First-principles data

compound, symmetry, functional, result, observed
CaRh3B2, P6/mmm, r2SCAN meta-GGA, volume 13.0 Å3/atom, volume = 12.98 Å³/atom (diffraction)
rhombohedral NaInBr2, "R-3m, no. 166", r²SCAN+rVV10, volume 30.2 Å3/atom, -
tetragonal BaNi2P2, "I4/mmm, no. 139", r2SCAN meta-GGA, formation enthalpy -0.89 eV per atom, -
monoclinic Cr3S4, -, r2SCAN meta-GGA, volume 17.3 Å3/atom, volume = 15.71 Å³/atom (diffraction)
YRhH4, C2/m, r2SCAN meta-GGA, magnetic moment per atom 0.00 Bohr magnetons per atom, -
hexagonal LaNi5H3, "P6mm, no. 183", r2SCAN meta-GGA, volume 10.6 Å3/atom, -
orthorhombic Cs2ZnBr4, "Pnma, no. 62", r²SCAN+rVV10, formation enthalpy -1.68 eV per atom, -
PtGeO4, Fdd2, r2SCAN meta-GGA, energy relative to competing phases 1 meV/atom, -
orthorhombic RbAc2CuSeS3, "Cmcm, no. 63", r2SCAN meta-GGA, formation enthalpy -1.91 eV per atom, -
cubic BiGaS2, "Fd-3m, no. 227", r²SCAN+D4, formation enthalpy -0.33 eV per atom, -
tetragonal YbAg8, "I4/mmm, no. 139", r2SCAN meta-GGA, bulk elastic modulus 86 GPa, -
rhombohedral TaNS2F6, "R-3, no. 148", HSE06 hybrid DFT, computed direct band gap 3.73 eV; crystal density 3.15 g cm⁻³, -